First-principles data

monoclinic C₂₆H₁₂Br₄GaS₁₄ in P2₁/m, no. 11 by rVV10 -> mean atomic volume 15.8 A^3/atom [experimental value: volume = 16.26 Å³/atom (298 K, diffraction)]
Mo2Ag2CoAl3 in P4mm by PBEsol+SOC -> magnetization M 0.26 μB/atom
Rb2LiAsF6 in Fm-3m, -1.2% uniaxial strain along [001] by PBEsol (remark: doubtful) -> electron band mass 1.40 m0
triclinic CaGe₂O₅ in P1̄, no. 2, at p = 12 GPa by HSE06 -> computed direct band gap 5.357 eV
tetragonal SnTl₂H₅F in I4mm, no. 107 by optPBE-vdW -> optical absorption threshold at 10 per micron 3.010 eV, reflectivity R(λ = 589 nm) 19.40 %, 589 nm refractive index 2.570, optical extinction coefficient at a wavelength of 589 nm 0.092, 193 nm refractive index 1.382, optical extinction coefficient at a wavelength of 193 nm 1.837
MnFe2Co4Ni2 in P3m1 by PET-OMat-S (machine-learned potential) -> E_form 0.03 eV per atom
tetragonal Ba-La-Ta-Ir compound Ba₃LaTa₄Ir₄ in I4mm, no. 107 by PET-MAD-S 1.6 (machine-learned potential) (remark: without LO-TO splitting) -> highest Γ-point phonon frequency 213 cm-1
orthorhombic Zr-Ta-Nb compound ZrTaNb₆ in Amm2, no. 38, shear strain of +2.4% between the [001] and [010] directions by HISS -> near-Fermi-level density of states (DOS, window half-width ≈ 0.2 eV) 0.982 states/eV per atom, energy difference ΔE with respect to the unstrained lattice 0.979 meV per atom, shear stress σs 0.865 GPa
alpha-NbO₂ in I4₁/a, no. 88 by r2SCAN -> computed direct band gap 0.795 eV
hexagonal HfTa₆P₄ (hafnium tantalum phosphide) in P6̄m2, no. 187 by MACE-MPA-0 (machine-learned potential) -> mean atomic volume 16.1 A^3/atom
Fe4PtAl5 in P4/mmm by WC -> near-Fermi-level density of states (DOS, window half-width ≈ 0.2 eV) 0.846 states/eV per atom, spin polarisation of the electronic states near the Fermi level -55.61 %, maximum local spin moment 0.754 μ_B
rhombohedral Pd-Cu-Ni compound Pd₂Cu₃Ni₂ in R3m, no. 160 by PBEsol -> mean atomic volume 12.1 A^3/atom